r2SCAN meta-GGA gives Ti2VIn (space group Fm-3m) an average volume per atom of 17.5 Å^3/atom.
r2SCAN meta-GGA predicts that Ba10Cu5O17 (space group P-1) has an average volume per atom of 16.3 Å^3/atom.
r2SCAN meta-GGA predicts that La3GaO6 (space group Cmc21) has an average volume per atom of 15.8 Å^3/atom.
HSE06+D3 gives wurtzite ZnTe an average volume per atom of 27.6 Å^3/atom. As measured, it has a volume of 27.59 Å³/atom (diffraction).
r²SCAN+rVV10 gives Ag2MgGeS4 (space group I-4) an average volume per atom of 22.1 Å^3/atom.
r²SCAN+rVV10 gives rock-salt NdSb an average volume per atom of 32.3 Å^3/atom. Experiment gives it a volume of 31.70 Å³/atom (diffraction).
r²SCAN+rVV10 predicts that In2AlAsSe2S (space group Cm) has an average volume per atom of 27.0 Å^3/atom.
r2SCAN meta-GGA gives ZnZrN2 (space group R-3m) an average volume per atom of 11.3 Å^3/atom.
r²SCAN+rVV10 gives CoSeO4·5H2O (space group P-1) an average volume per atom of 8.8 Å^3/atom.
r²SCAN+U+rVV10 predicts that Ra8Y4CuW3O24 (space group I4/mmm) has an average volume per atom of 15.3 Å^3/atom.
r2SCAN meta-GGA predicts that Li2FeTiO4 (space group Cm) has an average volume per atom of 8.9 Å^3/atom.
r²SCAN+U predicts that Tl2NiMn2O6 (space group R-3) has an average volume per atom of 16.2 Å^3/atom.
r²SCAN+rVV10 predicts that Sr3GeO (space group Pnma) has an average volume per atom of 25.4 Å^3/atom. In experiments on it, the volume is 25.73 Å³/atom (diffraction).
r2SCAN meta-GGA predicts that Zr6ZnSn (space group P-6m2) has an average volume per atom of 21.6 Å^3/atom.
r²SCAN+rVV10 gives Th3B2N3 (space group Cmmm) an average volume per atom of 14.4 Å^3/atom.
r2SCAN meta-GGA gives Pb4SeS3 (space group R-3m) an average volume per atom of 27.4 Å^3/atom.
r2SCAN meta-GGA predicts that LaB4 (space group P4/mbm) has an average volume per atom of 11.2 Å^3/atom. Measurements on it find a volume of 11.21 Å³/atom (diffraction).
r2SCAN meta-GGA gives TiTa2O6 (space group C2/m) an average volume per atom of 11.4 Å^3/atom.
HSE06 hybrid DFT gives CuRuO4 (space group Pnc2) an average volume per atom of 9.9 Å^3/atom.
r2SCAN meta-GGA predicts that Li4P2O7 (space group P-1) has an average volume per atom of 10.9 Å^3/atom. Experiment gives Li4P2O7 (P21/c) a volume of 10.96 Å³/atom (diffraction).
r2SCAN meta-GGA gives CoZnGa (space group P4/nmm) an average volume per atom of 12.7 Å^3/atom.
r2SCAN meta-GGA predicts that TiO(SO4) (space group Pnma) has an average volume per atom of 13.7 Å^3/atom. As measured, it has a volume of 12.95 Å³/atom (298 K, diffraction).
r2SCAN meta-GGA gives ScTaC (space group Pmmn) an average volume per atom of 15.4 Å^3/atom.
r²SCAN+U predicts that K2MnO3 (space group Cmcm) has an average volume per atom of 15.2 Å^3/atom.